Calculated properties

* Rh₂Co₃CuNi₂ in Fmm2, orthorhombic: PBE net magnetic moment μ 1.04 Bohr magnetons per atom
* Hf₆C₅ in C2/m, monoclinic: r²SCAN+SOC DOS within ~0.4 eV of EF 0.216 states/eV per atom
* NbWS₂Se₂ in Cm, monoclinic, two-dimensional crystal, 1-layer: PBE+D3(BJ) DOS within ~0.2 eV of EF 0.540 states/eV per atom
* (110)-oriented HfSnS₄ surface in Imma, orthorhombic, 5.1 Å thick layer: r²SCAN E_vac − E_CBM 4.68 eV
* FeOCl-type titanium nitride bromide, two-dimensional crystal, 2-layer: vdW-DF-C09 E_vac − E_CBM 5.53 eV
* ordered Sn₀.₄Ge₀.₂Si₀.₄ in Imm2, orthorhombic, As dopant on a Si site (AsSi) (site 3 of 4), x_As = 25%: r²SCAN volume change per atom 2.163 %
* Ti in Fm-3m, (001) surface, 10.3 Å film: MEAM (force field) surface formation energy 2.17 J/m2 [experiment: Ti (phase not stated): mean surface energy 1.7 J/m² (high temperature, printed temperature unit doubtful)]
* ZrW₂N₃ in Cmc2₁, orthorhombic: PBEsol enthalpy of formation -0.81 eV atom⁻¹
* MgPd₃N₃F₃ in Pm, monoclinic: PET-MAD-S 1.6 (machine-learned potential) enthalpy of formation -0.49 eV atom⁻¹
* (110)-oriented B1 rubidium bromide surface, 12.4 Å thick layer: r²SCAN+D4 (remark: doubtful: it includes the strain energy of another functional's geometry) surface formation energy 0.25 J/m2
* LiNa₂AgO₂ in C2/c, monoclinic: r²SCAN+rVV10 reciprocal of the direction-averaged inverse hole effective mass 2.114 m₀, max. Γ phonon freq. (computed cell) 544.5 cm^-1
* fcc silver, substitutional Ni (NiAg), substitution level 1/27: PBE (remark: doubtful) DOS within ~0.4 eV of EF 0.316 states/eV per atom
* gamma′-AlNi3 in Pm-3m: EAM (force field) volume 11.0 Å³/atom
* Al3N2P in P3m1: r²SCAN DOS within ~0.4 eV of EF 0.033 states/eV per atom
* (110)-oriented half-Heusler TaCoSb surface, 10.5 Å thick layer: PBE WF 4.36 eV
* TaNbO₅ in Pmn2₁, orthorhombic, N dopant on an O site (NO) (next to 2 Nb and 1 Ta), substitution level 1/20: PBE energy of substitution 4.64 eV
* β-gallium(II) sulfide in P6₃/mmc, hexagonal, Sn dopant on a Ga site (SnGa), doped at 1 in 16, biaxially strained by +1% in the (0001) plane: PBE+D3 (remark: doubtful: it includes the strain energy of another functional's geometry) energy of substitution 1.93 eV
* SnGePCl in Pmn2₁, orthorhombic: PBE+D2 reciprocal of the direction-averaged inverse hole effective mass 0.453 m₀
* Cu₃Sn in P6₃/mmc, hexagonal: r²SCAN+D3(BJ) (remark: doubtful: it includes the strain energy of another functional's geometry) enthalpy of formation 0.02 eV atom⁻¹ [experiment: Cu3Sn (orthorhombic Cu3Ti type, Pmmn): formation enthalpy -32.8 kJ/mol]
* (100)-oriented KAgTe surface in P4/nmm, tetragonal, 9.4 Å thick layer: PBEsol VBM depth below vacuum 3.54 eV
* Hf₂ZrSe₆ in P-3m1, trigonal, S dopant on a Se site (SSe) (site 2 of 3), substitution level 1/24: PBE+D3(BJ) energy of substitution -0.51 eV
* NaLiPtH₄ in I-4m2, tetragonal: PBE (remark: doubtful) Δn (ne − no) -0.033
* CdPb3O4 in P4mm: rev-vdW-DF2 reciprocal of the direction-averaged inverse hole effective mass 0.875 m₀
* ordered Cs₀.₅K₀.₅ in P4/mmm, tetragonal: PBE DOS within ~0.2 eV of EF 0.879 states/eV per atom, average Fermi velocity 5.226 10⁵ m/s
* (11-20)-oriented delta-tungsten mononitride surface in P-6m2, hexagonal, 4.3 Å thick layer: LDA DOS within ~0.2 eV of EF 0.653 states/eV per atom
* WVS2Se2 in P-6m2, Bi substituting for Se, 1 in 8: PBE DOS within ~0.4 eV of EF 0.363 states/eV per atom, spin polarisation of the electronic states near the Fermi level -4.75 %, maximum spin magnetic moment on a single atom 0.422 μB
* (11-20)-oriented TlIn surface in R-3m, rhombohedral, 10.4 Å thick layer: revPBE surface formation energy 0.26 J/m2
* zinc-blende AlAs in F-43m, (110) surface, 4.1 Å film: PBE surface formation energy 0.57 J/m2
* ordered Zr₀.₅Ti₀.₅Si in Pmn2₁, orthorhombic, neutral Zr antisite on the Ti site (ZrTi), 32-atom supercell: r²SCAN DOS within ~0.4 eV of EF 0.318 states/eV per atom
* dhcp Pd in P63/mmc, neutral Pd vacancy (site 1 of 2), 36-atom cell: r²SCAN mean outward relaxation of the nearest neighbours around the defect -0.046 Å, maximum host-atom displacement 0.051 Å
* Ge in P63/mmc: PET-OMAD-S (machine-learned potential) volume 18.4 Å³/atom [experiment: Ge (Fd-3m): volume 22.64 Å³/atom (298 K, diffraction)]
* wurtzite zinc sulfide in P6₃mc, hexagonal, N dopant on a S site (NS), substitution level 1/18: PBEsol+D3(BJ) (remark: doubtful) net spin magnetisation per cell 0.000 μB, maximum spin magnetic moment on a single atom 0.000 μB